Calculated properties

[r²SCAN] ZrTi3 (P63/mmc), (21-31) surface: work function = 3.58 eV
[diffusion Monte Carlo on cohesion (with LDA's fixed nodes)] B4C (Cm): cohesive energy by diffusion Monte Carlo = 6.49 eV per atom; vs experiment: B4C (R-3m): cohesive energy = 3020 kJ/mol, or 6.26 eV per atom
[r²SCAN] zircon-type LuVO4: shear modulus = 58 GPa, Young's modulus = 155 GPa
[LDA] chalcopyrite MgGeP2: magnetic moment = 0.00 μB per atom
[r2SCAN+rVV10] Ag2InAlTe4 (I-4): volume = 31.8 Å³ per atom
[r²SCAN] Ba6Ca7H26 (P-1), NSP calculation: formation energy = -0.61 eV per atom
[r²SCAN] tetragonal Mo5Si3 (I4/mcm): volume = 14.2 Å³ per atom; vs experiment: volume = 14.17 Å³/atom (diffraction)
[r²SCAN] CaMgSn2O6 (P4/mmm): density = 5.16 g/cm³, energy above competing phases = 422 meV/atom, cohesive energy = 4.70 eV/atom